Task: estimate the hybrid DFT (HSE06) result for cubic LuPd3 (space group Pm-3m).
Answer: volume 16.8 Å³/atom
When LuPd3 (Pm-3m) is measured, the volume is 16.35 Å³/atom (diffraction).

Q: What does RPBE give for hexagonal terbium indate (space group P6_3cm)?
A: The lattice constant a is 6.436 Å and the lattice constant c is 12.479 Å.
In the lab, it shows a = 6.319, c = 12.295 Å (hexagonal YMnO3 type).

Task: estimate the r²SCAN+D3 result for Ni3S4 (space group Fd-3m) (remark: D3 may have made this false).
Answer: spin moment of Ni 0.36 μB

Task: estimate the r²SCANh result for cubic potassium tantalate (space group Pm-3m).
Answer: formation energy -2.93 eV/atom
Experiment gives KTaO3 (Pm-3m) a formation enthalpy of -1408 kJ/mol (perovskite, powder, calorimetry).

Q: What does DFT-PBEsol give for huntite-type gadolinium iron borate?
A: The lattice constant c is 7.545 Å.
In experiments on it, a = 9.52, c = 7.544 Å (297 K, diffraction).

Task: estimate the BLYP result for monoclinic Tl2Hg3S4 (space group C2/c) (remark: it relaxed far from the starting structure).
Answer: lattice constant a 13.164 Å, lattice constant b 6.839 Å, lattice constant c 16.461 Å and cell angle β 111.74 degrees

Q: What does DFT-PBE give for cubic RbBi2 (space group Fd-3m)?
A: The lattice constant a is 9.705 Å.
Measurements on it find a = 9.601 Å (C15 Cu2Mg type).

Q: What does vdW-DF2 give for orthorhombic RbCu2VS4 (space group Ama2)?
A: The volume is 24.8 Å³/atom.
In experiments on it, the volume is 22.71 Å³/atom (293 K, diffraction).

Task: estimate the hybrid DFT (HSE06) result for tetragonal Y2Fe14B (space group P4_2/mnm).
Answer: volume 14.1 Å³/atom
When it is measured, the volume is 13.54 Å³/atom (diffraction).

Task: estimate the r²SCAN with independent particles and HSE06's gap, where absorption reaches 1 per μm result for Y2Mo4O15 (space group P21/c) (on the r2SCAN structure) (remark: by direct transitions alone, 0.09 eV above the indirect gap).
Answer: calculated optical gap 4.90 eV
In the lab, Y2Mo4O15 (P21/c) shows an optical gap of 3.5 eV (roughly, from a Tauc plot for an indirect gap, at an unstated temperature, by diffuse reflectance, on a powder).

Q: What does AM05 give for antifluorite Mg2Ge (space group Fm-3m)?
A: The longitudinal speed of sound is 5.97 km/s, the transverse speed of sound is 3.77 km/s and the Debye temperature is 443 K.
Experiment gives Mg2Ge (Fm-3m) a Debye temperature of 488 K (calorimetric, specific heat).

Task: estimate the OFR2 result for Co2VGa (space group Fm-3m).
Answer: magnetic moment 0.50 μB/atom
Experimentally, Co2VGa (Fm-3m) has a saturation moment per atom of 0.4825 μB (L2_1 cubic full Heusler, 0 K, vibrating sample magnetometry).

Task: estimate the DFT (LDA) result for Heusler Ru2MnGa (space group Fm-3m).
Answer: spin moment of Mn 2.36 μB

Task: estimate the DFT (LDA) result for 1T-TiTe2 (space group P-3m1).
Answer: formation energy -0.72 eV/atom
In experiments on it, the formation enthalpy is -50.9 kcal/mol.

Q: What does DFT (LDA) give for monoclinic RbAuI3 (space group C2/m)?
A: The volume is 36.5 Å³/atom.
When it is measured, the volume is 40.85 Å³/atom (295 K, diffraction).

Task: estimate the r²SCAN+rVV10 result for cubic vanadium (space group Im-3m).
Answer: magnetic moment 0.00 μB/atom